DFT results

Calculations on calcium diselenite (CaSe2O5) (space group C2/c, #15) with GGA-PBEsol yield an average volume per atom of 15.8 A^3/atom. In the lab, CaSe2O5 (Pbca) shows a volume of 14.98 Å³/atom (diffraction). With GGA-PBEsol, we obtain for K2NiF4-type dicalcium silicate (at 8 GPa) an electron band mass of 0.58 m_e. Calculations on Fr2NaLiSe2 (space group P-4m2) (+3% uniaxial strain along [100]) with HSE yield an average volume per atom of 33.3 A^3/atom. Calculations on NbRhPtPd (space group P4mm) with r²SCAN yield a mass per unit volume of 13.43 g cm⁻³, an average nearest-neighbour interatomic distance of 2.757 Å, a unit-cell parameter a of 2.794 Å, a cell length c of 7.878 Å and a mean distance d_avg of the 12 nearest atoms from the Nb site of 2.773 Å. With HSE06+D3, we obtain for GaBr2I (space group C2/m) (on the lattice of ScBr2I) an average nearest-neighbour interatomic distance of 2.627 Å and a mean distance d_avg of the 6 nearest atoms from the Ga site of 2.654 Å. Calculations on ScGaMgO4 (space group R3m) with r²SCAN yield an average volume per atom of 11.3 A^3/atom. With MACE-MPA-0 (machine-learned potential), we obtain for Nb4B2TiSe (space group P-6m2, #187) a bulk modulus B0 of 148 GPa. Calculations on thoreaulite (Ta2SnO6) (-2% uniaxial strain along [010]) with PET-OMAD-S+D3(BJ) (machine-learned potential) yield an E(ε) − E(0) of 2.127 meV per atom and a longitudinal stress in uniaxial tension (+) or compression (−) of -2.649 GPa.